Simulation summary

Crystal  Space group  Case  Functional  Remark  Result  measured
La5YAu4Zn2  I4mm  -  PBEsol  -  DOS near EF (about ±0.4 eV) 0.886 states/eV per atom; Hill shear modulus 22.29 GPa; isotropic Young's modulus in the Voigt–Reuss–Hill (VRH) scheme 60.28 GPa; max. Γ phonon freq. (computed cell) 148.0 cm⁻¹; ΔH_mix relative to Y3Au2Zn (P4/mmm) and La3Au2Zn (P4/mmm) 6.461 meV/atom; Voigt-Reuss-Hill Poisson ratio ν_VRH 0.352  -
tetragonal Zn4MgTe4S  I-4  -  LDA  -  direction-averaged hole mass mh (harmonic mean) 0.253 m₀  -
tetragonal W3TiTa  I4mm  -  PBEsol  -  volume 16 Å³/atom  -
tetragonal MoHfN  P4/nmm  -  r²SCAN  -  a-axis length 3.179 Å; c lattice constant 7.801 Å; crystal density 12.15 g/cc; mean nearest-neighbour (NN) spacing 2.229 Å  -
monoclinic Al2SrO4  C2  -  r2SCAN+D4  -  computed energy gap 4.9 eV  Al2SrO4 (P21): optical gap = 6.5 eV (onset of fundamental absorption in VUV spectra)
monoclinic Ag5Ba2AsSe5S  Cm  -  PBEsol  -  computed energy gap 0.4 eV  -
orthorhombic WBi2O6  Aea2  -1.5% uniaxial strain along [010]  CAM-B3LYP  -  computed minimum vertical band gap 6.233 eV  -
orthorhombic In3GaAs2Bi2  Pmm2  on the lattice of In3GaAs2Sb2  r²SCAN  -  DOS near EF (about ±0.2 eV) 0.021 states/eV per atom  -
monoclinic GaSiTe3  C2/m  -  rVV10  without LO-TO splitting  top zone-centre optical mode 438 cm⁻¹  -
double perovskite La2MgGeO6  -  +2% uniaxial strain along [11-20]  PBEsol  -  energy difference ΔE with respect to the unstrained lattice 3.220 meV/atom; σ_uniaxial (tensile > 0) 4.554 GPa  -
Sr2PbS3  P-3m1  -  SCAN+rVV10  -  average electron effective mass 0.35 m₀  -
cubic Al4YSr  F-43m  -  HSE12s+SOC  -  compression modulus 65 GPa  -
tetragonal AuNi3Fe2  P4/mmm  -  PBEsol  without LO-TO splitting  top zone-centre optical mode 289 cm⁻¹  -
tetragonal BiGa2Rh4Nb4Sb  I-4  -  B3LYP  -  computed minimum vertical band gap 1.312 eV  -
orthorhombic NiCeGe3  Fmm2  -  PBEsol  -  a-axis length 6.106 Å; lattice parameter b 6.117 Å; c lattice constant 9.501 Å; crystal density 7.799 g/cc; mean nearest-neighbour (NN) spacing 2.478 Å; mean nearest-neighbour (NN) distance of cerium for a coordination number of 17 3.246 Å  -
wurtzite-derived BeSiN2  -  at 2.5 GPa  r²SCAN  without LO-TO splitting  top zone-centre optical mode 962 cm⁻¹  -
Si3Ge2Sn  I-4m2  -  r2SCAN+rVV10  -  average electron effective mass 0.28 m₀  -
tetragonal InZnCa4  P4/mmm  -  r²SCAN  -  volume 32 Å³/atom  -
monoclinic Sn2Cd2AsSb3  C2  -1.5% uniaxial strain along [100]  r²SCAN  -  a-axis length 14.00 Å; lattice parameter b 6.527 Å; c lattice constant 6.458 Å; crystal density 5.668 g/cc; mean nearest-neighbour (NN) spacing 2.716 Å; d_min(Sn–first shell) 2.646 Å  -
rhombohedral InKCl3  R3  -  DD-r2SCANH  -  computed energy gap 4.4 eV  -
In3AsS3  Cm  +4.5% uniaxial strain along [001], other dimensions held  r²SCAN  -  lowest optical-branch frequency at the BZ center (negative for an imaginary mode) 36.91 cm⁻¹  -
VNb  Cmmm  -  HISS  -  computed energy gap 0.0 eV  -
monoclinic Na2KSbSe3S  Cm  -  PET-MAD-S 1.6 (machine-learned potential)  -  enthalpy of formation -1.0 eV atom⁻¹  -
trigonal Al3In3As2Sb4  P3m1  -  HSE06  -  volume 30 Å³/atom  -